{"compound": "Cs2KLa3Te6", "space_group": "C2/m", "method": "DFT-PBEsol", "remark": "doubtful", "me* [mₑ]": 0.54}
{"compound": "Pb3GeSe4", "space_group": "P4/mmm", "method": "MS-B86bl", "V/N [A^3/atom]": 28.0}
{"compound": "MgLa2TlN", "space_group": "P4/mmm", "method": "optPBE-vdW", "V/N [A^3/atom]": 24.3}
{"compound": "LiAgS", "space_group": "Cmme", "method": "DFT-PBEsol", "remark": "without LO-TO splitting", "top zone-centre optical mode [cm^-1]": 387}
{"compound": "Lu₄O", "space_group": "Pm-3m", "method": "PET-OMAD-S (machine-learned potential)", "isotropic aggregate VP [km s⁻¹]": 3.278, "S-wave velocity of the polycrystalline material [km s⁻¹]": 1.800, "Debye characteristic temperature from elastic data [K]": 216.7}
{"compound": "CoNiAl₄", "space_group": "P4/mmm", "method": "MS-PBEl", "D(E) averaged from about 0.4 eV below to about 0.4 eV above EF [states/eV per atom]": 0.542}
{"compound": "Y₃SiC", "space_group": "Pm-3m", "system": "using the Sc₃SiC cell parameters", "method": "DFT-PBEsol", "⟨dNN⟩ [Å]": 2.374, "avg. NN distance at the Y site (2 neighbors) [Å]": 2.192}
{"compound": "HgN₂", "space_group": "C2/m", "method": "DFT-PBEsol", "cell parameter a [Å]": 3.402, "b lattice parameter [Å]": 5.758, "theoretical density [g/cc]": 4.970, "⟨dNN⟩ [Å]": 1.849, "conventional-cell β [degrees]": 94.83}
{"compound": "NbOCl₂Br", "space_group": "C2/m", "system": "under 2 GPa", "method": "PET-OMat-S+D3(BJ) (machine-learned potential)", "frequency of the lowest Γ-point optical mode (negative values denote imaginary frequencies) [cm^-1]": -78.58}
{"compound": "VTaP2", "space_group": "P-3m1", "system": "on the lattice of VWP2", "method": "WC", "D(E) averaged from about 0.2 eV below to about 0.2 eV above EF [states/eV per atom]": 0.496}
{"compound": "ZnSc₂InN", "space_group": "P4/mmm", "system": "using the MgSc₂InN cell parameters", "method": "DFT-PBEsol", "remark": "doubtful", "orientationally averaged unscreened plasma frequency [eV]": 3.467, "c-axis unscreened plasma energy [eV]": 3.299, "ρ0 × λ (∥ c) [10⁻¹⁶ Ω m²]": 27.23}
{"compound": "scheelite-type calcium molybdenum oxide", "observed": "band gap = 3.87 eV (powder, optical band gap)", "method": "r²SCAN-L", "calculated energy gap [eV]": 3.39}